Simulation summary

Formula, Symmetry, System, Functional, Result, observed
Y₄MgZnS₈, "F4̄3m, No. 216", -, DFT (r2SCAN), lattice constant a 11.05 Å; density 3.454 g/cm³; mean distance to the nearest neighbour 2.523 Å; shortest distance from Mg to its first shell of neighbours 2.474 Å; longest distance from Mg to its first shell of neighbours 2.474 Å, -
MgZn₃O₄, "Pm, No. 6", -, DFT-PBE, lattice constant a 5.261 Å; lattice constant b 3.292 Å; lattice constant c 5.678 Å; density 4.803 g/cm³; mean distance to the nearest neighbour 1.993 Å; β of the conventional cell 90.00 °, -
beta-PtO₂, -, +1.2% biaxial strain in the (001) plane, DFT-PBE, lattice constant a 4.601 Å; lattice constant b 4.650 Å; lattice constant c 3.155 Å; density 11.17 g/cm³; mean distance to the nearest neighbour 2.039 Å; shortest distance from Pt to its first shell of neighbours 2.039 Å, "PtO2 (Pnnm): a = 4.484, b = 4.539, c = 3.136 Å (experimental value quoted from Range et al. 1987, on the paper's own axes); unstrained PtO2 (phase not stated): density = 10200 kg/m³ (298 K)"
Tm₂FeGe₃, "Pnma, No. 62", -, DFT-PBE, lattice constant a 6.154 Å; lattice constant b 4.311 Å; lattice constant c 17.08 Å, -
CdSnO3, C2/m, +2.4% biaxial strain in the (100) plane, DFT-PBEsol, lattice constant a 11.82 Å; lattice constant b 3.335 Å; lattice constant c 7.515 Å; density 6.547 g/cm³; mean distance to the nearest neighbour 2.063 Å; shortest distance from O to its first shell of neighbours 2.012 Å, "unstrained CdSnO3 (perovskite type, Pnma): density = 7.615 g/cm³ (X-ray cell volume)"
VCo8Ni3Ga4, R-3m, -, DFT-PBE, lattice constant a 4.033 Å; lattice constant c 39.50 Å, -
PtPdGe₂, "P2₁/m, No. 11", -1.5% uniaxial strain along [010], DFT-PBEsol, lattice constant a 5.771 Å; lattice constant b 3.590 Å; lattice constant c 6.165 Å; density 11.62 g/cm³; mean distance to the nearest neighbour 2.489 Å; shortest distance from Pd to its first shell of neighbours 2.483 Å, -
Ti₃MoSi₃Ge, "Pm, No. 6", +1% biaxial strain in the (001) plane, DFT-PBEsol, lattice constant a 4.491 Å; lattice constant b 3.527 Å; lattice constant c 7.463 Å; density 5.571 g/cm³; mean distance to the nearest neighbour 2.549 Å; shortest distance from Ti to its first shell of neighbours 2.507 Å, -